With RPBE, we obtain for M'-YTaO4 (P2/c) a calculated smallest direct gap of 4.438 eV. When YTaO4 (C2/c) is measured, the band gap is 5.0 eV (transmittance).

With HSE06@PBE, we obtain for tetragonal HfGe₃O₈ (P4̄m2) (pressurized to 12 GPa) a calculated smallest direct gap of 4.798 eV.

Calculations on trigonal ordered In₀.₅Ga₀.₅N (P3m1) (ε_[0001] = -0.5%, uniaxial) with PBE+D3(BJ) yield a calculated smallest direct gap of 0.315 eV. In the lab, In0.5Ga0.5N (alloy, wurtzite, P63mc) shows a band gap of 1.75 eV (film, 295 K, optical absorption).

Calculations on orthorhombic ordered Mg₀.₇₅Zn₀.₂₅O (Pmmm) (ε_[100] = -2%, uniaxial) with HSE06@PBE yield a calculated smallest direct gap of 5.441 eV.

Calculations on triclinic Zn₄SiGe₃N₈ (P1) (ε_[010] = +1.2%, uniaxial) with revPBE+D3(BJ) yield a calculated smallest direct gap of 2.139 eV.

With HSE, we obtain for trigonal ordered In₀.₂₅Al₀.₇₅N (P3m1) (with the lattice vectors of GaAl₃N₄) a calculated smallest direct gap of 2.785 eV.

With rev-vdW-DF2, we obtain for trigonal ScGe₂SbTe₅ (P3m1) a calculated smallest direct gap of 0.416 eV.

With HSE06@PBE, we obtain for a two-dimensional crystal of In₂Ga₂SSe₃ (in-plane ε_xx = ε_yy = +4.8%) a calculated smallest direct gap of 1.570 eV.